First-principles data

In the lab, BeO (P63mc) shows a shear modulus of 165 GPa (293 K, polycrystal average from single-crystal data) and a Young's modulus of 310 GPa (ceramic, 98% BeO). GGA-PBEsol gives beta-BeO a shear modulus (Hill average) of 128.4 GPa, a Young's modulus (Hill average) of 318.4 GPa, an elastic constant C11 of 330.5 GPa, an elastic constant C12 of 135.3 GPa and an elastic constant C13 of 115.3 GPa.
MACE-MPA-0 (machine-learned potential) predicts that BaTa2As2O11 (R-3m, rhombohedral) (remark: without LO-TO splitting) has a highest zone-center phonon frequency of 1000 cm⁻¹.
Experiment gives BaZr0.5Sn0.5O3 (alloy, Pm-3m) a band gap of 4.2 eV (UV-vis diffuse reflectance at room temperature). HISS+SOC predicts that Ba2ZrSnO6 (Fm-3m, cubic) has a theoretical band gap of 7.08 eV.
In experiments on RuSi (P213), the band gap is 0.26 eV (electrical transport). HISS predicts that CsCl-type RuSi (Pm-3m) has a theoretical band gap of 0.00 eV.
r²SCAN predicts that Nb3V2Cr (Cmmm, orthorhombic) (biaxial ε_∥ = +2.4%, (001) plane) has a lattice constant a of 4.386 Å, a lattice constant b of 14.02 Å, a lattice constant c of 3.063 Å, a density of 7.628 g/cm³, a mean distance to the nearest neighbour of 2.676 Å and a shortest distance from Nb to its first shell of neighbours of 2.675 Å.
r²SCAN gives ordered ScSe0.5S0.5 (P6_3/mmc, hexagonal) a resistivity from phonons at 300 K (in the basal plane) of 33.76 μΩ cm, a resistivity from phonons at 300 K (along c) of 97.26 μΩ cm, an electron-phonon coupling constant λ of 0.215 and an electrons' mean free path at 300 K of 7.748 nm.
HSE gives Zr3Ti6CN2 (C2/m, monoclinic) a density of states within about 0.4 eV of the Fermi level of 0.466 states/eV per atom, a highest zone-centre vibration of the computed cell of 665.9 cm⁻¹ and an energy of mixing from ZrTi2N and ZrTi2C in the Cmmm structure of -1.488 meV/atom.
GGA-PBEsol predicts that MnPdNi4 (F-43m, cubic) has a density of states within about 0.2 eV of the Fermi level of 1.248 states/eV per atom, a shear modulus (Hill average) of 92.50 GPa, a Young's modulus (Hill average) of 239.0 GPa, an elastic constant C11 of 299.1 GPa, an elastic constant C12 of 137.6 GPa and an elastic constant C44 of 101.3 GPa.
MACE-MPA-0+D3(BJ) (machine-learned potential) predicts that MgTa2O6 (P4_2/mnm, tetragonal) has a lowest optical phonon at the zone centre (negative if imaginary) of 41.66 cm⁻¹.
GGA-PBEsol gives SnSi5 (P2/m) a volume of 22.0 Å³ per atom.
GGA-PBEsol predicts that Pb2ZrTiO6 (Cm) (-1.5% biaxial strain in the (010) plane) has a volume of 13.3 Å³ per atom.
GGA-PBEsol gives ordered Cd0.5Zn1.5PbO4 (R-3m, rhombohedral) a bulk modulus of 142 GPa.
SevenNet-0 (machine-learned potential) predicts that MoPd4 (R-3m, rhombohedral) (biaxial ε_∥ = +0.75%, (0001) plane) has an energy relative to the unstrained cell of 1.610 meV/atom and a mean in-plane stress, positive in tension of 2.190 GPa.
Experiment gives SrSiO3 (C2/c) a static permittivity of 7 (approximate value). GGA-PBEsol predicts that SrSiO3 (P2_12_12_1, orthorhombic) has a static dielectric constant of 10.6.
HSE gives MgCuZnCdSe4 (I-4, tetragonal) a density of states within about 0.4 eV of the Fermi level of 0.510 states/eV per atom and an energy of mixing from MgCuZn2Se4 and MgCuCd2Se4 in the I-42m structure of 1.620 meV/atom.
SevenNet-l3i5+D3(BJ) (machine-learned potential) predicts that HgGaAlTeS2Se (P1, triclinic) has a transverse speed of sound in a polycrystal of 1.734 km/s and an elastic Debye temperature of 196.2 K.
r²SCAN predicts that Ti2VNi (P4/mmm, tetragonal) has a resistivity times mean free path, ρλ (in the basal plane) of 5.907 10⁻¹⁶ Ω m² and a resistivity times mean free path, ρλ (along c) of 12.04 10⁻¹⁶ Ω m².
PET-OMAD-S (machine-learned potential) predicts that CsSbO2 (C2/c, monoclinic) has a shear modulus (Hill average) of 9.58 GPa, a Young's modulus (Hill average) of 25.05 GPa, a Poisson's ratio (Hill average) of 0.307, a longitudinal speed of sound in a polycrystal of 2.611 km/s, a transverse speed of sound in a polycrystal of 1.377 km/s and an elastic Debye temperature of 159.9 K.
GGA-PBEsol gives ordered CuGaSe0.5Te1.5 (C2, monoclinic) an elastic Debye temperature of 243.2 K.
vdW-DF3-opt2 gives Ba2NiHg (R3m, rhombohedral) a density of states within about 0.2 eV of the Fermi level of 0.872 states/eV per atom and a mean Fermi velocity of 3.021 10⁵ m/s.
SevenNet-0 (machine-learned potential) predicts that ordered Sn0.25Si0.375Ge0.375 (Pm, monoclinic) (uniaxial [001] strain of +1%) (remark: without LO-TO splitting) has a highest zone-center phonon frequency of 340 cm⁻¹.
HSE predicts that ordered LiMgIn0.5Ga0.5O3 (C2, monoclinic) has a highest zone-centre vibration of the computed cell of 625.9 cm⁻¹ and an energy of mixing from LiMgInO3 and LiMgGaO3 in the Imm2 structure of 9.804 meV/atom.
r²SCAN gives RbK2P (Fm-3m, cubic) a formation energy of -0.31 eV per atom.
GGA-PBEsol gives PbGe2Si5 (Pmm2, orthorhombic) a shear modulus (Hill average) of 44.92 GPa, a Young's modulus (Hill average) of 111.9 GPa, a Poisson's ratio (Hill average) of 0.246, a longitudinal speed of sound in a polycrystal of 5.438 km/s, a transverse speed of sound in a polycrystal of 3.157 km/s and an elastic Debye temperature of 368.4 K.